When tetragonal Ag1 Ni1 Ru2 (P4mm) is calculated with SevenNet-0 (machine-learned potential) (remark: without LO-TO splitting), the ω$_{max}$(Γ) is 324 cm-1. When rhombohedral indium monotelluride (InTe) (R3m) (in the InSe lattice) is calculated with PBE+D3(BJ) (remark: without LO-TO splitting), the ω$_{max}$(Γ) is 235 cm-1. When tetragonal magnesium germanium nitride (MgGeN$_{2}$) (I$\bar{4}$2d) is calculated with DFT (PBEsol) (remark: without LO-TO splitting), the ω$_{max}$(Γ) is 736 cm-1. We ran DFT (PBE) on wurtzite MgO (P63mc) (on the lattice of ZnO) (remark: without LO-TO splitting) and found that its ω$_{max}$(Γ) is 521 cm-1. Experimentally, unstrained MgO (rocksalt, Fm-3m) has a highest zone-centre phonon of 396 cm⁻¹ (single crystal, 300 K, infrared spectroscopic ellipsometry). When trigonal ordered CdS$_{0.75}$Se$_{0.25}$ (P3m1) is calculated with DFT (PBEsol) (remark: without LO-TO splitting), the ω$_{max}$(Γ) is 292 cm-1. We ran PET-OMAD-S (machine-learned potential) on cubic titanium ditelluride (TiTe$_{2}$) (Fd$\bar{3}$m) (remark: without LO-TO splitting) and found that its ω$_{max}$(Γ) is 259 cm-1. When hexagonal lithium disulfide (LiS) (P6$_{3}$/mmc) is calculated with DFT (PBEsol) (remark: without LO-TO splitting), the ω$_{max}$(Γ) is 454 cm-1. When Na2NiCoAs2 (P-4m2) is calculated with PET-OMat-S (machine-learned potential) (remark: without LO-TO splitting), the ω$_{max}$(Γ) is 239 cm-1. When tetragonal As1 Bi1 Ca4 O1 (I4mm) is calculated with DFT (r2SCAN) (remark: without LO-TO splitting), the ω$_{max}$(Γ) is 362 cm-1. We ran DFT (PBEsol) on monoclinic F6 Lu1 Y1 (P2/m) (remark: without LO-TO splitting) and found that its ω$_{max}$(Γ) is 460 cm-1. We ran DFT (PBEsol) on tetragonal Al2 Co1 Ni1 (P4/mmm) (under an applied pressure of 3 GPa) (remark: without LO-TO splitting) and found that its ω$_{max}$(Γ) is 395 cm-1. We ran PET-OMat-S (machine-learned potential) on L12 Au$_{3}$Ni (under an applied pressure of 2 GPa) (remark: without LO-TO splitting) and found that its ω$_{max}$(Γ) is 166 cm-1.